{"formula": "Y₃Ni₈B₆", "sg": "Fmmm", "xc": "GGA-PBE", "V/N [Å³/atom]": 11.2}
{"formula": "Cs₂AgYCl₆", "sg": "Fm-3m", "case": "(001)-plane biaxial strain: +2%, cell clamped out of plane", "xc": "DFT-LDA", "computed minimum direct band gap [eV]": 3.883}
{"formula": "Ba₂TiRuO₆", "sg": "P4/mmm", "xc": "WC", "magnetization M [Bohr magnetons per atom]": 0.00}
{"formula": "WMoO6", "sg": "P21", "case": "+3% uniaxial strain along [100]", "xc": "HSE06@PBE", "computed bandgap energy [eV]": 2.81}
{"formula": "T′-Nd2CuO4", "sg": "I4/mmm", "xc": "PBEsol+U+D4", "N(E) within ~0.2 eV of EF [states/eV per atom]": 1.166, "spin polarisation near the Fermi level [%]": 93.07, "maximum site-projected spin moment [μ_B]": 2.855, "experimental value": "ordered moment = 1.3 μB (for Nd, 0.4 K, neutron diffraction)"}
{"formula": "BaPd5", "sg": "P6/mmm", "xc": "PET-OMAD-S (machine-learned potential)", "wavenumber of the lowest-lying optical phonon at the Brillouin zone centre (negative if imaginary) [cm^-1]": 63.55}
{"formula": "AuCl (gold(I) chloride)", "sg": "P6₃mc", "xc": "PET-MAD-S 1.6+D3(BJ) (machine-learned potential)", "V/N [Å³/atom]": 21.5}
{"formula": "SiGe₅N₈", "sg": "Pm", "case": "+0.75% uniaxial deformation along [001]", "xc": "HSE06@PBE", "computed minimum direct band gap [eV]": 3.994}
{"formula": "Cu4Br3Cl", "sg": "Pm-3m", "xc": "r2SCAN meta-GGA", "wavenumber of the lowest-lying optical phonon at the Brillouin zone centre (negative if imaginary) [cm^-1]": -44.91}
{"formula": "BiSbTe3", "sg": "C2", "xc": "GGA-PBEsol", "V/N [Å³/atom]": 32.3}
{"formula": "stannite-type silver zinc tin sulfide", "case": "shear strain of +3.6% between the [110] and [001] directions", "xc": "GGA-PBE", "remark": "without LO-TO splitting", "maximum zone-center phonon frequency (no LO-TO splitting) [cm^-1]": 316}
{"formula": "CuNiGaF₆", "sg": "P321", "xc": "PBE+U", "a-axis lattice constant [Å]": 8.897, "unit cell dimension c [Å]": 4.746}
{"formula": "Cd₃Zn₃SSe₅", "sg": "P3m1", "xc": "MACE-MPA-0+D3(BJ) (machine-learned potential)", "Voigt–Reuss–Hill shear modulus [GPa]": 16.90, "Young's modulus (Voigt–Reuss–Hill average) [GPa]": 46.05, "elastic stiffness coefficient c11 [GPa]": 78.63, "elastic stiffness coefficient c12 [GPa]": 45.38, "elastic stiffness coefficient c13 [GPa]": 37.10, "elastic stiffness coefficient c33 [GPa]": 107.7}
{"formula": "In₂CuSn", "sg": "P-3m1", "xc": "GGA-PBE", "ΔHf [eV atom⁻¹]": 0.12}
{"formula": "famatinite-type Cu₃AsSe₄", "xc": "GGA-PBE", "ΔHf [eV atom⁻¹]": -0.15, "experimental value": "formation enthalpy = -150 kJ/mol (at 298 K, by electromotive force measurements)"}
{"formula": "Ta2NbMoC4", "sg": "Cm", "xc": "GGA-PBE", "ΔHf [eV atom⁻¹]": -0.48}